Zr5AsPTe4 [R3m]
functional: PBE+D3(BJ)
lattice constant a: 3.794 Å
lattice constant c: 60.91 Å
density: 7.038 g/cm³
mean distance to the nearest neighbour: 2.744 Å
shortest distance from Zr to its first shell of neighbours: 2.575 Å
longest distance from Zr to its first shell of neighbours: 2.959 Å

DyNbS$_4$ [#119], at 1 GPa
functional: PBEsol
lattice constant a: 5.002 Å
lattice constant c: 10.98 Å
density: 4.637 g/cm³
mean distance to the nearest neighbour: 2.449 Å
shortest distance from Dy to its first shell of neighbours: 2.526 Å
longest distance from Dy to its first shell of neighbours: 2.693 Å

CoNi3Ge2Si2 [Pm], +1.5% uniaxial strain along [010]
functional: PBEsol
lattice constant a: 5.205 Å
lattice constant b: 3.327 Å
lattice constant c: 5.715 Å
density: 7.323 g/cm³
mean distance to the nearest neighbour: 2.285 Å
shortest distance from Co to its first shell of neighbours: 2.278 Å

Mo$_2$S$_2$SeTe [#156]
functional: PBE+D3(BJ)
lattice constant a: 3.261 Å
lattice constant c: 12.63 Å
density: 6.601 g/cm³
mean distance to the nearest neighbour: 2.500 Å
shortest distance from Mo to its first shell of neighbours: 2.425 Å
longest distance from Mo to its first shell of neighbours: 2.697 Å

TiVO$_4$ [#31]
functional: PBE
lattice constant a: 2.903 Å
lattice constant b: 9.272 Å
lattice constant c: 4.626 Å
density: 4.343 g/cm³
mean distance to the nearest neighbour: 1.905 Å

Si$_3$CO$_8$ [#12], at 4 GPa
functional: PBE
lattice constant a: 8.635 Å
lattice constant b: 5.112 Å
lattice constant c: 4.239 Å
density: 3.983 g/cm³
mean distance to the nearest neighbour: 1.653 Å
shortest distance from Si to its first shell of neighbours: 1.680 Å

TaVO$_5$ [#6], at 6 GPa
functional: PBE
lattice constant a: 3.756 Å
lattice constant b: 3.598 Å
lattice constant c: 6.234 Å
density: 6.179 g/cm³
mean distance to the nearest neighbour: 1.823 Å
shortest distance from Ta to its first shell of neighbours: 1.907 Å

Zr3GeO8 [I-42m], +0.8% biaxial strain in the (001) plane
functional: PBE
lattice constant a: 5.082 Å
lattice constant c: 10.52 Å
density: 5.800 g/cm³
mean distance to the nearest neighbour: 1.967 Å
shortest distance from Zr to its first shell of neighbours: 2.066 Å
longest distance from Zr to its first shell of neighbours: 2.255 Å
experiment: unstrained Zr3GeO8 (I-42m): a = 5.005, c = 10.55 Å (neutron diffraction)

Cs5LiS3 [P-62m], at 2 GPa
functional: PBE
lattice constant a: 8.827 Å
lattice constant c: 4.833 Å
density: 3.909 g/cm³
mean distance to the nearest neighbour: 2.937 Å
mean distance from the S site to its first shell of neighbours: 2.380 Å

RbNaHI [#99], +1% uniaxial strain along [001]
functional: PBE
lattice constant a: 4.336 Å
lattice constant c: 7.531 Å
density: 2.773 g/cm³
mean distance to the nearest neighbour: 2.688 Å
shortest distance from H to its first shell of neighbours: 2.204 Å
longest distance from H to its first shell of neighbours: 2.204 Å

Ga$_4$Al$_4$N$_5$P$_3$ [#6]
functional: PBE
lattice constant a: 4.784 Å
lattice constant b: 3.439 Å
lattice constant c: 13.97 Å
density: 3.971 g/cm³
mean distance to the nearest neighbour: 2.008 Å
β of the conventional cell: 90.32 °

TaPbSe$_2$ [#187]
functional: PBEsol
lattice constant a: 3.422 Å
lattice constant c: 9.362 Å
density: 9.550 g/cm³
mean distance to the nearest neighbour: 2.691 Å
experiment: a = 3.447, c = 9.353 Å (295 K, powder X-ray diffraction)

Lu$_2$Cu$_9$Cr$_3$As$_7$ [#6]
functional: PBE
lattice constant a: 9.855 Å
lattice constant b: 3.847 Å
lattice constant c: 9.880 Å
β of the conventional cell: 119.8 °

ordered Sn$_{0.75}$Ge$_{0.25}$O [#12], +3% uniaxial strain along [001]
functional: rev-vdW-DF2
lattice constant a: 5.380 Å
lattice constant b: 5.369 Å
lattice constant c: 19.52 Å
density: 5.806 g/cm³
mean distance to the nearest neighbour: 2.139 Å
shortest distance from Ge to its first shell of neighbours: 1.982 Å

ZrMoN$_2$ [#166], +1.5% biaxial strain in the (10-10) plane
functional: PBE
lattice constant a: 3.171 Å
lattice constant c: 15.26 Å
density: 7.944 g/cm³
mean distance to the nearest neighbour: 2.227 Å
shortest distance from Zr to its first shell of neighbours: 2.235 Å
longest distance from Zr to its first shell of neighbours: 2.255 Å

PbCdSSe [#160], +1% uniaxial strain along [0001]
functional: PBEsol
lattice constant a: 4.058 Å
lattice constant c: 20.13 Å
density: 7.471 g/cm³
mean distance to the nearest neighbour: 2.815 Å
shortest distance from Se to its first shell of neighbours: 2.840 Å
longest distance from Se to its first shell of neighbours: 3.009 Å

NaGa4 [I4/mmm]
functional: PBE
lattice constant a: 4.283 Å
lattice constant c: 11.41 Å
density: 4.790 g/cm³
mean distance to the nearest neighbour: 2.732 Å
experiment: a = 4.23, c = 11.272 Å (diffraction)

Pb$_2$ZrTiO$_6$ (PZT 50/50) [#99], -1.5% biaxial strain in the (001) plane
functional: PBEsol
lattice constant a: 5.545 Å
lattice constant c: 4.382 Å
density: 8.006 g/cm³
mean distance to the nearest neighbour: 2.024 Å
shortest distance from O to its first shell of neighbours: 1.751 Å
longest distance from O to its first shell of neighbours: 2.067 Å

anti-CdCl2-type Cs2O [R-3m], +1.2% biaxial strain in the (0001) plane
functional: r²SCAN
lattice constant a: 4.238 Å
lattice constant c: 19.97 Å
density: 4.518 g/cm³
mean distance to the nearest neighbour: 2.864 Å
shortest distance from Cs to its first shell of neighbours: 2.864 Å
longest distance from Cs to its first shell of neighbours: 2.864 Å
experiment: unstrained Cs2O (R-3m): a = 4.256, c = 18.99 Å (X-ray powder diffraction); unstrained Cs2O (hexagonal, R-3m): density 4.65 g/cm³ (298 K)

ordered Si$_{0.5}$Ge$_{0.5}$O$_2$ [#65]
functional: PBE
lattice constant a: 6.126 Å
lattice constant b: 6.202 Å
lattice constant c: 2.801 Å
density: 5.141 g/cm³
mean distance to the nearest neighbour: 1.823 Å

MgSnO$_2$ [#74], +0.5% uniaxial strain along [010]
functional: PBE+D3(BJ)
lattice constant a: 5.531 Å
lattice constant b: 5.605 Å
lattice constant c: 8.480 Å
density: 4.421 g/cm³
mean distance to the nearest neighbour: 2.061 Å
shortest distance from O to its first shell of neighbours: 2.007 Å

SnPbSi2O8 [Imm2], at 5 GPa
functional: PBEsol
lattice constant a: 6.437 Å
lattice constant b: 6.349 Å
lattice constant c: 5.997 Å
density: 6.911 g/cm³
mean distance to the nearest neighbour: 1.808 Å
mean distance from the Pb site to its 6 nearest neighbours: 2.099 Å

HgZn$_3$S$_3$Se [#156]
functional: PBE
lattice constant a: 3.963 Å
lattice constant c: 13.25 Å
density: 5.269 g/cm³
mean distance to the nearest neighbour: 2.407 Å

ordered AlP$_{0.6}$As$_{0.4}$ [#160]
functional: PBE
lattice constant a: 3.956 Å
lattice constant c: 48.45 Å
density: 2.865 g/cm³
mean distance to the nearest neighbour: 2.403 Å

Al$_4$C$_2$Ge [#160], at 3 GPa
functional: PBE
lattice constant a: 3.203 Å
lattice constant c: 33.53 Å
density: 3.422 g/cm³
mean distance to the nearest neighbour: 2.119 Å

Ti$_2$NbMoN$_4$ [#156]
functional: PBE
lattice constant a: 2.898 Å
lattice constant c: 11.18 Å
density: 6.954 g/cm³
mean distance to the nearest neighbour: 2.152 Å
shortest distance from Mo to its first shell of neighbours: 2.150 Å
longest distance from Mo to its first shell of neighbours: 2.160 Å

Ge3Hf3N8 [P-6]
functional: PBEsol
lattice constant a: 8.514 Å
lattice constant c: 3.253 Å
density: 7.037 g/cm³
mean distance to the nearest neighbour: 1.905 Å
shortest distance from Hf to its first shell of neighbours: 2.006 Å
longest distance from Hf to its first shell of neighbours: 2.077 Å

Pr$_3$Ni$_6$Ga$_2$ [#229]
functional: PBE
lattice constant a: 9.086 Å
experiment: a = 9.046 Å (Ce3Ni6Si2 type)

Mn$_3$Ni$_3$Sn$_2$ [#6], -1.2% uniaxial strain along [100]
functional: PBE
lattice constant a: 5.367 Å
lattice constant b: 4.375 Å
lattice constant c: 5.476 Å
density: 8.497 g/cm³
mean distance to the nearest neighbour: 2.551 Å
shortest distance from Mn to its first shell of neighbours: 2.458 Å

Co$_4$Ta$_2$Nb$_2$Si$_7$ [#139]
functional: PBE
lattice constant a: 12.57 Å
lattice constant c: 4.981 Å

Fe$_5$Co$_4$Pd [#123], -0.5% biaxial strain in the (001) plane
functional: PBEsol
lattice constant a: 2.739 Å
lattice constant c: 15.18 Å
density: 9.060 g/cm³
mean distance to the nearest neighbour: 2.437 Å
shortest distance from Pd to its first shell of neighbours: 2.646 Å
longest distance from Pd to its first shell of neighbours: 2.739 Å

ordered Hg$_{0.25}$Cd$_{0.75}$S [#6], at 4.5 GPa
functional: PBEsol
lattice constant a: 6.607 Å
lattice constant b: 4.054 Å
lattice constant c: 7.004 Å
density: 5.895 g/cm³
mean distance to the nearest neighbour: 2.475 Å
mean distance from the Cd site to its 4 nearest neighbours: 2.474 Å